Calculated properties

When GeO<sub>2</sub> (space group I-4) is calculated with DFT-r2SCAN, the average volume per atom is 22.6 A^3/atom. In experiments on GeO2 (P42/mnm), the volume is 9.26 Å³/atom (diffraction).